Computed values

[DFT-PBEsol] B5AlN4As2 (R3): calculated band gap = 1.65 eV
[PBEsol+SOC] AlB2-type CrB2: calculated band gap = 0.00 eV [expt.: band gap 0 eV (a metal, no gap)]
[DFT-r2SCAN] lutetium nickel indium silicide (Lu2Ni4InSi3) (P-4m2), constrained to the La2Ni4InSi3 lattice: calculated band gap = 0.00 eV
[DD-r2SCANH] Ni2GeO4 (Fd-3m), at 5 GPa: calculated band gap = 3.92 eV
[DFT-HSE06] C14H18Br2At2N2 (P-1), under uniaxial strain of -1.5% in the [100] direction: calculated band gap = 3.55 eV
[HSEsol] HgI (I4/mmm): calculated band gap = 2.48 eV [expt.: band gap 2.37 eV (at 300 K, by optical absorption, on a single crystal)]
[PBEsol+DMFT] OsRhPtNi intermetallic (Pmmm): calculated band gap = 0.00 eV
[DFT-r2SCAN] magnesium tin zinc telluride (Mg2SnZn2Te5) (I-4m2): calculated band gap = 0.96 eV
[DFT-HSE06] Al3PAs2 (I-4m2): calculated band gap = 2.13 eV
[DFT-HSE06] KAlSiO4 (I-4), (001)-plane biaxial strain: -1.5%: calculated band gap = 6.49 eV
[DFT-PBEsol] hafnium tantalum vanadium carbide (HfTa2VC3) (R3m), (0001)-plane biaxial strain: -2%: calculated band gap = 0.00 eV
[vdW-DF-cx] Ni5CuAl4 intermetallic (P4/mmm), constrained to the Ni5CuGa4 lattice: calculated band gap = 0.00 eV
[LDA+U] Hg3Zn2CdSe3Te3 (Cm): calculated band gap = 0.00 eV
[MN15-L] Mg3HgAu2 intermetallic (P4/mmm), constrained to the Mg3IrAu2 lattice: calculated band gap = 0.00 eV
[AM05] Ru4Cu intermetallic (Immm), (001)-plane biaxial strain: +2.4%: calculated band gap = 0.00 eV
[DFT-HSE06] LiAgB2S4 (I-4), +1.12% shear, axes [110] and [001]: calculated band gap = 3.04 eV
[OFR2] molybdenum selenide (Mo2Se) (P-3m1): calculated band gap = 0.00 eV
[DFT-HSE06] SrGeS2O8 (R-3m): calculated band gap = 5.17 eV
[r2SCAN+rVV10] C8H4N2 (P21/c): calculated band gap = 3.59 eV
[PBEsol+DMFT] Fe2CrCSn (P4/mmm), (001)-plane biaxial strain: +2%: calculated band gap = 0.00 eV
[evGW@r2SCAN] Al6P3AsSb2 (P3m1), constrained to the Ga6P3AsSb2 lattice: calculated band gap = 1.14 eV
[PBEsol+DMFT] indium cadmium chromium bromide (InCdCrBr6) (P312): calculated band gap = 0.96 eV
[HSEsol] Ni5In3 (Cmmm): calculated band gap = 0.00 eV
[revTPSS] lanthanum yttrium lutetium oxide (La3YLu2O9) (P3m1), (10-10)-plane biaxial strain: -3%: calculated band gap = 3.64 eV
[BEEF-vdW] BaMgYTaO6 (F-43m): calculated band gap = 3.04 eV
[OFR2] ZrAl6 intermetallic (Fm-3m): calculated band gap = 0.00 eV
[PBEsol+D3] cadmium zinc telluride (Cd3Zn5Te8) (R3m), at p = 4.5 GPa: calculated band gap = 1.00 eV
[vdW-DF-C09] Au5Ag4Bi (P3m1), on the lattice of Au5In4Bi: calculated band gap = 0.00 eV
[r2SCAN+D3(BJ)] AlGaSe2Te (R3m), at 8 GPa: calculated band gap = 0.00 eV
[rev-vdW-DF2] Ga4S3Se2Te (Cm): calculated band gap = 0.00 eV
[HSE12] Cr2S3Se (P3m1): calculated band gap = 0.80 eV
[DFT-HSE06] wurtzite HgS: calculated band gap = 0.45 eV [expt.: HgS (red HgS, P3121): band gap 2.1 eV]